First-principles data

We ran PBE on AlCuTi2 (P4/mmm) and found that its cell volume per atom is 15 Å³/atom.
When unstrained CSi (F-43m) is measured, the volume is 10.35 Å³/atom (diffraction). We ran PBEsol on 3C-CSi (F-43m) (+2% uniaxial strain along [110]) and found that its cell volume per atom is 11 Å³/atom.
When cubic perovskite CsCdF3 (Pm-3m) is calculated with WC, the cell volume per atom is 17 Å³/atom.
Measurements on K2S (Fm-3m) find a volume of 33.65 Å³/atom (diffraction). We ran r²SCAN+D3(BJ) on K2S (Fm-3m) and found that its cell volume per atom is 33 Å³/atom.
We ran optB88-vdW on Se2TlY (R-3m) and found that its cell volume per atom is 29 Å³/atom.
When AgNiSn2 (P-3m1) is calculated with PBEsol, the cell volume per atom is 19 Å³/atom.
In experiments on IrY (Pm-3m), the volume is 19.65 Å³/atom (diffraction). When B2 IrY (Pm-3m) is calculated with PET-OMAD-S (machine-learned potential), the cell volume per atom is 19 Å³/atom.
As measured, unstrained Mg3Sb2 (P-3m1) has a volume of 26.18 Å³/atom (diffraction). We ran PET-MAD-S 1.6+D3(BJ) (machine-learned potential) on anti-La2O3-type Mg3Sb2 (-1.5% uniaxial strain along [11-20]) and found that its cell volume per atom is 25 Å³/atom.